DFT results

We ran DFT (LDA) on LiBiO2 (space group P-6m2) and found that its electron effective mass is 1.71 m0.

We ran DFT (LDA) on WMo2 (space group P-3m1) (+2.4% biaxial strain in the (0001) plane) and found that its N(E) within ~0.2 eV of EF is 0.602 states/eV per atom and its average Fermi velocity is 6.981 10⁵ m/s.

We ran r2SCAN+D3(BJ) on SrCdF4 (space group R-3m) (at 8 GPa) and found that its calculated band-gap energy is 5.20 eV.

We ran PET-OMat-S (machine-learned potential) on ZnCdSeTe (space group Pmm2) (-1% uniaxial strain along [010]) and found that its average volume per atom is 29.6 Å^3/atom.

We ran DFT (LDA) on Cs2PbZnBr6 (space group Pmm2) and found that its electron effective mass is 0.26 m0.

When KTi2CP (space group P4mm) (-2.25% biaxial strain in the (110) plane) is calculated with DFT (PBEsol), the strain energy is 8.249 meV atom⁻¹ and the average of the two in-plane principal stresses (tension taken as positive) is -2.824 GPa.

When Ru2CoAgAl4 (space group R-3m) is calculated with SevenNet-0 (machine-learned potential), the ΔEf is -0.51 eV atom⁻¹.

When Zr2TiMoN4 (space group I-4m2) is calculated with DFT (r2SCAN), the N(E) within ~0.2 eV of EF is 0.552 states/eV per atom.

When TaNbS5 (space group P2/m) is calculated with DFT (PBEsol), the N(E) within ~0.4 eV of EF is 0.561 states/eV per atom.

We ran LAK on rock-salt tantalum carbide (space group Fm-3m) and found that its average volume per atom is 11.3 Å^3/atom. As measured, it has a volume of 11.04 Å³/atom (diffraction).

We ran DFT (r2SCAN) on SnGe2O6 (space group C2) (+1.2% biaxial strain in the (001) plane) and found that its a-axis lattice constant is 9.257 Å, its unit-cell parameter b is 4.999 Å, its lattice parameter c is 5.823 Å, its density is 4.437 g cm⁻³, its mean NN distance is 1.769 Å and its shortest center-to-vertex distance in the O coordination polyhedron is 1.738 Å.

We ran DFT (PBEsol) on Ge2HfN4 (space group Cc) (+1% biaxial strain in the (100) plane) and found that its a-axis lattice constant is 6.406 Å, its unit-cell parameter b is 10.01 Å, its lattice parameter c is 5.907 Å, its density is 7.600 g cm⁻³, its mean NN distance is 1.863 Å and its shortest center-to-vertex distance in the N coordination polyhedron is 1.791 Å.

We ran HSE06@PBE on In2PAs (space group P-4m2) and found that its calculated lowest direct bandgap is 0.766 eV.

We ran DFT (PBEsol) on Nd2CuO4 (neodymium cuprate) (space group I4/mmm) (+1.5% biaxial strain in the (001) plane) and found that its N(E) within ~0.2 eV of EF is 1.686 states/eV per atom, its degree of spin polarisation around EF is 95.30 %, its maximum local spin moment is 2.758 μ_B, its strain energy is 7.081 meV atom⁻¹ and its average of the two in-plane principal stresses (tension taken as positive) is 5.832 GPa. In experiments on Nd2CuO4 (I4/mmm), the ordered moment is 1.3 μB (for Nd, roughly, at 0.4 K, by neutron scattering, on a single crystal).

When melilite-type K2CoV2O7 is calculated with PBE+U, the maximum local spin moment is 2.680 μ_B.

When NbW3S8 (space group Pmm2) (+0.5% biaxial strain in the (010) plane) is calculated with GFN1-xTB (tight binding), the N(E) within ~0.4 eV of EF is 0.312 states/eV per atom, the strain energy is 0.656 meV atom⁻¹ and the average of the two in-plane principal stresses (tension taken as positive) is 1.022 GPa.